First-principles data

With optB86b-vdW, we obtain for TlLiP2S6 [P312] a magnetic moment per atom of 0.00 μB/atom.
Calculations on Ta (tantalum) [Im-3m] with r²SCAN yield a V/N of 18.1 Å³/atom. Experiment gives Ta (Im-3m) a volume of 18.06 Å³/atom (diffraction).
With r²SCAN, we obtain for the (0001) Bi2Pb3Au12Ca surface [P3m1] a surface energy of 0.59 J/m².
With HSE06, we obtain for Cs2WBr6 (cesium hexabromotungstate(IV)) [Fm-3m] a calculated E_gap of 1.01 eV.
With VASP (PBE), we obtain for 30 µm of 3C-GaN, doped to 2e15 cm⁻³ a reverse bias at breakdown of 1920 V, a decimal logarithm of the current density due to tunnelling at breakdown of -6.47 A/cm², a drift velocity of electrons at breakdown of 1.31 10⁷ cm/s and a hole-initiated impact ionisation threshold (Eth,h) of 2.93 eV.
With r²SCAN, we obtain for La4Na3K3O9 [R3m] a V/N of 17.5 Å³/atom.
Calculations on NbGdB4 [P6/mmm] with r²SCAN yield a magnetic moment per atom of 1.17 μB/atom.
With PBE, we obtain for IrCsSi [P4/nmm] a V/N of 35.8 Å³/atom.
Calculations on H at an interstitial site (H_i) in CuYSe2 [P21/c] with r2SCAN, against HSE06's band edges yield a donor energy level below the bottom of the conduction band of 1.05 eV, an interstitial hydrogen acceptor energy EA − EV of 0.89 eV and a deepest defect transition level, from the nearer of the VBM and CBM of 0.89 eV.
Calculations on Ba2GaSbO6 [Fm-3m] with r2SCAN+rVV10 yield a magnetic moment per atom of 0.00 μB/atom.
Calculations on the (110) surface of half-Heusler HfIrSb [F-43m] with HSE06, with the vacuum from r2SCAN+rVV10 yield an ionisation energy calculated with HSE06 of 4.44 eV and an EA (HSE06) of 2.68 eV.
With r²SCAN, we obtain for Sn3Ni12Sb2 [I4mm] an enthalpy of formation of -0.13 eV atom⁻¹.
With r2SCAN+rVV10, we obtain for UO2(SO4) (uranyl sulfate) [P-1] a magnetic moment per atom of 0.00 μB/atom.
Calculations on the (111) Al2PtLi surface [Fm-3m] with r²SCAN yield a surface energy of 1.27 J/m².
Calculations on CsCl-type LaIn [Pm-3m] (species: O2) with r²SCAN yield an exothermicity of the O2 uptake reaction of 11.66 eV per molecule and a relative mass taken up as O2 in the first step of 3.8 %.
With r2SCAN+rVV10, we obtain for TiBrCl [P-3m1] a V/N of 21.6 Å³/atom.
With r²SCAN, we obtain for ZrPtGe [F-43m] an enthalpy of formation of -1.12 eV atom⁻¹.
Calculations on defect complex of a threefold-coordinated vacancy with adjacent tin and scandium impurities in HfO2 at Δμ(O) = −2 eV with our DFT code (r2SCAN, Freysoldt) yield a first-electron thermal trap depth below the CBM of 1.80 eV, an optical trap depth E_opt for the first electron of 3.37 eV and a binding energy Eb of 1.29 eV.
With r2SCAN+U, we obtain for MoCuBa2O6 [I4/mmm] a largest local moment of 0.66 μB, a saturation magnetization of 0.00 T and an energy gain of the FM state over the most stable alternative spin configuration of -36 meV per magnetic atom.
Calculations on OsSrO5 [P21/c] with r2SCAN+rVV10 yield a mass per unit volume of 5.35 g/cc, an E_compound − E_competing phases of 64 meV/atom and a cohesive energy (E_coh) of 5.23 eV atom⁻¹.
With r²SCAN, we obtain for DyScS3 [Pnma] (remark: 4f moments left out) a magnetic moment per atom of 0.00 μB/atom.
Calculations on K2B4N4S [P63/mmc] with r²SCAN yield a magnetic moment per atom of 0.00 μB/atom.
With r²SCAN, we obtain for zinc-blende ScN [F-43m] an enthalpy of formation of -1.83 eV atom⁻¹. Experiment gives ScN (Fm-3m) a formation enthalpy of -75 kcal/mol (298 K).
Calculations on Bi3NaO4Br2 [Amm2] with DD-r2SCANH with spin-orbit coupling yield a calculated E_gap of 3.38 eV.